DFT results

Compound	Space group	Case	Functional	Remark	Result	experimental value
ordered Ge₀.₂₅Si₀.₇₅	Cmcm, #63	-	DFT (PBE)	-	atomic volume 21.2 Å3/atom	-
PtSeTe	P3m1, #156	-	r2SCAN+D3(BJ)	-	average DOS within approximately ±0.4 eV of the Fermi level 0.284 states/eV per atom	-
MoWSe₂Te₂	P6̄m2, #187	Se_W× defect, 24-atom supercell, referenced to the pure elements	PET-MAD-S 1.6 (machine-learned potential)	doubtful: it includes the strain energy of another functional's geometry	defect formation enthalpy ΔH_f 3.67 eV	-
Ti4C3	R-3m	Si substituting for C (6-fold site), 1 in 12	DFT (PBE)	-	length of lattice vector a 3.585 Å; unit-cell edge length c 24.94 Å; average nearest-neighbor distance at the 6-coordinate dopant site 2.494 Å; relative change in volume per atom 4.056 %	-
wurtzite InSb	P63mc	(10-10) surface, 8.1 Å film	WC	-	electron affinity 3.91 eV	InSb (F-43m): electron affinity 4.59 eV
CrPI	R3m, #160	sheet, number of layers: 1	DFT-LDA	doubtful	WF 4.66 eV	-
TeSe₂	P1, #1	-	DFT (r2SCAN)	doubtful: it includes the strain energy of another functional's geometry	mixing energy relative to Te and Se in the P3121 structure -13.39 meV/atom	-
Zr2NbCN2	Imm2	(010) surface, 4.5 Å film	DFT-LDA	doubtful: it includes the strain energy of another functional's geometry	surface energy γ 1.83 J/m^2	-
(111) L12 GaFe₃ surface	-	6.2 Å slab	DFT (PBE)	doubtful: it includes the strain energy of another functional's geometry	surface energy γ 2.07 J/m^2	-
(0001) trigonal Te surface	-	9.9 Å slab	rSCAN	doubtful: it includes the strain energy of another functional's geometry	surface energy γ 0.37 J/m^2	-
(112̄0) Al₃As₂Sb surface	P3m1, #156	10.3 Å slab	DFT (r2SCAN)	-	surface energy γ 0.70 J/m^2	-
ordered Sn₀.₂₅Si₀.₂₅Ge₀.₅	P3m1, #156	Ta_Sn defect, 1 in every 9 substituted	DFT (PBE)	-	ΔE_sub 2.19 eV	-
Hf4ZrC5	Immm	-	DFT (r2SCAN)	-	formation enthalpy -1.16 eV per atom	-
(100) CuSr₂O₃ surface	Immm, #71	3.6 Å slab	DFT (PBE)	-	nearest-neighbor distance averaged over all atoms 2.092 Å; film thickness (nucleus to nucleus) 2.420 Å; closest atom–atom distance 1.940 Å	-
phenacite-type Ge₃N₄	-	-	HSEsol	-	computed largest spacing between adjacent energy levels near the Fermi level 3.284 eV; computed energy separation between the highest filled and lowest empty states 3.284 eV	-
Mo3TlTe3	P63/m	(0001) surface, 4.6 Å film	DFT (PBE)	-	surface energy γ 0.74 J/m^2	-
Sn₃MgO₄	-	sheet	DFT (PBEsol)	doubtful	ionization potential 5.39 eV	-
BN	P6̄m2, #187	-	HSE06@PBE	-	computed energy band gap 5.63 eV	optical gap 6.04 eV (deep-UV cryogenic micro-photoluminescence of the exciton)
ordered Ga₀.₅Al₀.₅As	P1, #1	Si_As defect (site 4 of 4), 1 in every 16 substituted	DFT (r2SCAN)	-	length of lattice vector a 4.016 Å; lattice constant b 6.932 Å; unit-cell edge length c 6.949 Å; average nearest-neighbor distance at the 4-coordinate dopant site 2.408 Å; relative change in volume per atom 0.008 %	-
ZnCdSSe	P3m1, #156	Bi_Se defect (next to 3 Cd and 1 Zn), 1 in every 8 substituted	DFT (PBEsol)	doubtful: the moment doesn't fit the electron count, so bands are partly filled on this k-mesh	total spin magnetic moment of the cell 0.663 Bohr magnetons; largest local magnetic moment (spin contribution) 0.309 Bohr magnetons	-
Ge₂Sb₂Te₅	Cm, #8	-	PET-MAD-S 1.6 (machine-learned potential)	-	formation enthalpy -0.05 eV per atom	Ge2Sb2Te5 (layered tetradymite-like, P-3m1): formation enthalpy -96.16 kJ/mol (298 K, silver-saturated, extrapolated from 455-505 K, EMF of galvanic cells)
BiSbS₂I₂	Pmn2₁, #31	sheet, number of layers: 1	SevenNet-0 (machine-learned potential)	doubtful: it includes the strain energy of another functional's geometry	formation enthalpy -0.43 eV per atom	-
ordered W₀.₅Mo₀.₅Se₂	P6̄m2, #187	-	rVV10	-	length of lattice vector a 3.354 Å; unit-cell edge length c 13.15 Å	-
rock-salt TiN	Fm-3m	(110) surface, 5.9 Å film	DFT (PBE)	doubtful: it includes the strain energy of another functional's geometry	surface energy γ 2.74 J/m^2	-
(001) tetragonal WSi₂ surface	I4/mmm, #139	3.9 Å slab	DFT (PBE)	-	nearest-neighbor distance averaged over all atoms 2.534 Å; film thickness (nucleus to nucleus) 2.500 Å; closest atom–atom distance 2.500 Å	-
thortveitite-type Mg₂As₂O₇	-	P_As defect, 1 in every 6 substituted	DFT-LDA	-	computed largest spacing between adjacent energy levels near the Fermi level 3.224 eV; computed energy separation between the highest filled and lowest empty states 3.224 eV	-
(100) TiYSi surface	P4/nmm, #129	4.0 Å slab	DFT (PBE)	doubtful	net spin moment 0.40 μ_B/atom	-
(001) tetragonal γ-AlLiO₂ surface	-	4.7 Å slab	PBE+D3	doubtful: it includes the strain energy of another functional's geometry	surface energy γ 1.91 J/m^2	-
(112̄0) ordered Mg₀.₅Zn₀.₅Te surface	P3m1, #156	4.4 Å slab	DFT (PBEsol)	-	surface energy γ 0.28 J/m^2	-
ordered Sc₀.₅Al₀.₅N	P4/mmm, #123	-	r2SCANh	doubtful: it includes the strain energy of another functional's geometry	E_mix (ref. ScN and AlN, both Fm3̄m) 223.2 meV/atom	-
Ti2MoSi6	C222	-	optB88-vdW	-	average DOS within approximately ±0.4 eV of the Fermi level 0.315 states/eV per atom	-
MoTaW₁₄	I4̄2m, #121	-	DFT (PBEsol)	-	formation enthalpy 0.07 eV per atom	-